MgTa4Ir5 (P4/mmm) by DFT-r2SCAN => mean atomic volume 15.7 A^3/atom
Li4BaN2 (I41/amd, No. 141) by DFT-r2SCAN => mean atomic volume 14.8 A^3/atom
Ti5TaRh6 (Immm, No. 71) by DFT-r2SCAN => mean atomic volume 14.8 A^3/atom
Cs2SnSbH (P21/m, No. 11) by r2SCAN+rVV10 => mean atomic volume 37.9 A^3/atom
NbVMn (Amm2, No. 38) by DFT-r2SCAN => mean atomic volume 14.6 A^3/atom
Ba4Pt2Zn (Cm, No. 8) by DFT-r2SCAN => mean atomic volume 36.7 A^3/atom
Fe2CoPt8 (C2/m, No. 12) by DFT-r2SCAN => mean atomic volume 14.6 A^3/atom
Rb2YNpS4 (P2/m, No. 10) by r2SCAN+rVV10 => mean atomic volume 27.8 A^3/atom
Zr9S2 (I41/amd, No. 141) by DFT-r2SCAN => mean atomic volume 21.0 A^3/atom [measured: volume 20.77 Å³/atom (diffraction)]
RbPdTeO6 (P312, No. 149) by DFT-r2SCAN => mean atomic volume 16.6 A^3/atom
Ca5Ge2As6 (Pbam, No. 55) by DFT-r2SCAN => mean atomic volume 24.3 A^3/atom
Na4Y3VO8 (C2/m, No. 12) by r2SCAN+U => mean atomic volume 13.0 A^3/atom
Ra2InSbO6 (Fm-3m, No. 225) by DFT-r2SCAN => mean atomic volume 14.8 A^3/atom
Zr2Ni3IrSi4 (P-4m2, No. 115) by DFT-r2SCAN => mean atomic volume 14.0 A^3/atom
KNaPtH6 (P312, No. 149) by DFT-r2SCAN => mean atomic volume 14.5 A^3/atom
TmMoO4Cl (C2/m, No. 12) by DFT-r2SCAN => mean atomic volume 16.6 A^3/atom
Ru2VGa (P4/mmm) by DFT-r2SCAN => mean atomic volume 13.4 A^3/atom
FeAl3Si2 (I4cm) by DFT-r2SCAN => mean atomic volume 14.3 A^3/atom
NaCuSc2Cl8 (P-1, No. 2) by r2SCAN+rVV10 => mean atomic volume 24.0 A^3/atom
La2MoN4 (P21/c, No. 14) by DFT-r2SCAN => mean atomic volume 16.1 A^3/atom
Sr2AgTe3 (Cmcm, No. 63) by r2SCAN+rVV10 => mean atomic volume 32.9 A^3/atom
SbSCl9 (C2/m, No. 12) by r2SCAN+rVV10 => mean atomic volume 28.4 A^3/atom
La2YCu (P4mm, No. 99) by DFT-r2SCAN => mean atomic volume 29.3 A^3/atom
C4H6Cl2CuN2O2 (Pc) by r2SCAN+rVV10 => mean atomic volume 10.6 A^3/atom [measured: volume 10.95 Å³/atom (100 K, diffraction)]